DFT results

Compound	Space group	Case	Method	Remark	Result	experiment
Cd$_2$SeTe	Pmm2	neutral vacant Te site (Va$_{\mathrm{Te}}$) (site 1 of 3), 24-atom supercell, referenced to the pure elements	MACE-MPA-0 (machine-learned potential)	-	formation enthalpy 2.4 eV	-
ZnCdSe$_2$	Pmn2$_1$	neutral vacant Se site (Va$_{\mathrm{Se}}$) (next to 3 Cd and 1 Zn), 32-atom supercell	PBEsol	-	theoretical widest band gap in the vicinity of the Fermi level 1.530 eV; theoretical energy of the lowest unoccupied state relative to the highest occupied state 1.530 eV	undoped ZnCdSe2 (alloy, F-43m): band gap 2.1 eV (experimental value quoted from Adachi's 2009 compilation)
Nb$_2$TiZrN$_4$	P3m1	(11$\bar{2}$0) slab, slab thickness = 6.0 Å	r²SCAN+D3(BJ)-ATM	-	work function Φ 3.7 eV	-
CoIr$_6$Ru$_5$	Immm	-	r²SCAN+rVV10	-	theoretical bandgap 0.0 eV	-
TiAl2	I41/amd	Pd substituting for Al (next to 8 Al and 4 Ti), 6.25% Pd	r2SCAN	-	a 3.937 Å; cell parameter along the c axis 24.21 Å; average nearest-neighbor distance at the 12-coordinate dopant site 2.796 Å; atomic volume change ΔΩ/Ω$_0$ -0.447 %	-
GeSb2Te4	Pbam	-	LDA	doubtful: it includes the strain energy of another functional's geometry	formation energy from the elements 0.0 eV/atom	GeSb2Te4 (layered tetradymite-like, R-3m): formation enthalpy -79.14 kJ/mol (298 K, silver-saturated, extrapolated from 455-505 K, EMF of galvanic cells)
InAgCu$_2$Ba	I4mm	-	PET-OMat-S (machine-learned potential)	doubtful: the cell and its end members may not have kept one structure	mixing energy relative to BaAg$_3$In and BaCu$_3$In in the I4mm structure 3.300 meV per atom	-
BiCaKI$_6$	P312	-	PBEsol	-	effective mass of electrons 0.88 m_e	-
Sn$_3$WS$_5$Se$_3$	Cm	neutral W on the Se site (W$_{\mathrm{Se}}$) (site 2 of 3), 24-atom supercell	SCAN+rVV10	-	density of states within about 0.4 eV of the Fermi energy 0.452 states/eV per atom	-
monoclinic Nb$_6$C$_5$	-	Ta dopant on a Nb site (Ta$_{\mathrm{Nb}}$) (site 1 of 2), 1-in-18 replacement	HSE06	-	density of states within about 0.4 eV of the Fermi energy 0.281 states/eV per atom	-
V$_2$Hf$_2$SiGe	Cmcm	-	SOGGA	doubtful: it includes the strain energy of another functional's geometry	mixing energy relative to HfVGe and HfVSi in the I4/mmm structure 0.788 meV per atom	-
Hf2Ni3Cu4	C2/m	(001) surface, 18.1 Å film	PBEsol	-	work function Φ 4.8 eV	-
TeSeF	P$\bar{1}$	nanosheet, 2-layer	SevenNet-0+D3(BJ) (machine-learned potential)	-	cleavage energy E$_{cl}$ 0.5 J/m^2	-
Sn4Hg2SeS2Te3	Pm	-	PET-MAD-S 1.6 (machine-learned potential)	-	average volume per atom 31 A^3/atom	-
BaB$_6$	Pm$\bar{3}$m	Cl dopant on a B site (Cl$_{\mathrm{B}}$), doped with 2.08% chlorine	LDA	doubtful	total magnetic moment per cell 0.130 μB; highest spin magnetic moment among all atomic sites 0.015 μB	-
Ni$_2$SiO$_4$	Fd$\bar{3}$m	Na dopant on a Ni site (Na$_{\mathrm{Ni}}$), 1-in-16 replacement	BEEF-vdW	-	total magnetic moment per cell 29.07 μB; highest spin magnetic moment among all atomic sites 1.553 μB	-